cubic BaZrO3 [Pm-3m] / GGA-PBE / shear modulus (VRH average) 94.36 GPa / VRH Young's modulus 233.7 GPa / elastic modulus C11 289.6 GPa / elastic modulus C12 78.28 GPa / elastic modulus C44 87.50 GPa; vs experiment: shear modulus = 103 GPa, Young's modulus = 240.5 GPa (polycrystal, 96% dense, 298 K)
Cd3ZnTe4 [P-43m] / SevenNet-0 (machine-learned potential) / shear modulus (VRH average) 10.58 GPa / VRH Young's modulus 28.86 GPa / elastic modulus C11 44.12 GPa / elastic modulus C12 30.86 GPa / elastic modulus C44 14.48 GPa / νH 0.364